Calculated properties

LaAgO₃ [Pbcm, No. 57] / DFT-r2SCAN / shear modulus: 49 GPa / Young's modulus of elasticity: 129 GPa
Mn₂Fe₇Si₃(10-14) slab [P3m1, No. 156] / RPBE (remark: on the second side of (10−14), next to Fe and Mn) / RPBE activation energy for N₂* dissociation: 1.39 eV / Ea(N₂(g) dissociative adsorption, RPBE): 1.03 eV / RPBE transition-state energy for N₂ dissociation: 1.03 eV
KLiMgTe₂(100) slab [I-4m2, No. 119], against: InP / r2SCAN+rVV10 / VBM depth below vacuum (semi-local functional): 5.06 eV / electron affinity χ from a semilocal functional: 2.25 eV
Cs₄Bi₂O₅(111) slab [C2/m, No. 12] / r2SCAN+rVV10 / surface energy per unit area: 0.26 J/m^2
RuOsP₄ [P2/m, No. 10] / the study of doping limits (r2SCAN+rVV10, against HSE06's band edges) / p-type doping limit above the VBM: -0.49 eV / n-type doping limit below the CBM: -0.58 eV
calcite-type GaBO3 [R-3c] / DFT-r2SCAN / net magnetic moment μ: 0.00 Bohr magnetons per atom
LaNbMoAl₄ [I-4m2, No. 119] / DFT-r2SCAN / E_f: -0.37 eV/atom
Bi₂S₃ [R-3m, No. 166] / HSE06+D3 / mean atomic volume: 24.8 Å³ per atom; vs experiment: Bi2S3 (Pnma): volume 25.36 Å³/atom (diffraction)
filled skutterudite ThFe₄P₁₂ / DFT-r2SCAN / net magnetic moment μ: 0.00 Bohr magnetons per atom
Mg4Rh7Sb6 [Im-3m] / r2SCAN+rVV10 / E_f: -0.58 eV/atom
La₂Rh [Pnnm, No. 58], elements: metals / DFT-r2SCAN (remark: another defect is cheaper) / minimum anti-site pair energy: 3.80 eV
LiSrCdAsS [P-3m1, No. 164] / DFT-r2SCAN / optical dielectric constant calculated with r2SCAN: 6.76
Ta₂MoN₅ [Cmcm, No. 63] / r2SCAN+rVV10 / shear modulus: 92 GPa / Young's modulus of elasticity: 246 GPa
Ti₃AlC₂(10-11) slab [P6₃/mmc, No. 194] / DFT-r2SCAN / surface energy per unit area: 2.31 J/m^2
BaRu₄P₃ [P4/mmm, No. 123] / r2SCAN, with faces that a learned potential relaxed and DFT didn't / formation energy of a 5 nm nanoparticle from MLIP-relaxed slabs (no DFT relaxation): -0.548 eV/atom
Ho₂Ti₂O₇ pyrochlore / DFT-HSE06 (remark: 4f levels left out) / calculated VBM–CBM gap: 4.54 eV
Ra₆Pt₂Se [C2/m, No. 12] / DFT-r2SCAN / shear modulus: 6 GPa / Young's modulus of elasticity: 15 GPa
BiAlI₄Br₂ [P-1, No. 2] / r2SCAN+rVV10 / shear modulus: 4 GPa / Young's modulus of elasticity: 12 GPa
CsZn₄Ga₅Te₃Se₃S₆(1-10) slab [P1, No. 1] / r2SCAN+rVV10 / surface energy per unit area: 0.52 J/m^2
Ra₇Ba₂₅O₃₂ [R-3m, No. 166] / DFT-r2SCAN / net magnetic moment μ: 0.00 Bohr magnetons per atom
Sr7Zr(BO3)6 [R-3] / DFT-r2SCAN / E_f: -3.12 eV/atom
Ta2Nb3V2B4C4 [Immm] / r2SCAN, at 300 K with vibrations / r2SCAN volume at room temperature including vibrational effects: 10.33 Å³ per atom
Sc4AsTe3 [Cmmm] / r2SCAN+rVV10 / theoretical density: 5.51 g/cc / E_hull (compound itself excluded from the hull): 49 meV per atom / cohesive energy (E_coh): 4.85 eV/atom / N(EF): 0.53 per eV per atom
CuMg₃₀BSe₃₂ [P-43m, No. 215] / HSEsol / calculated VBM–CBM gap: 2.38 eV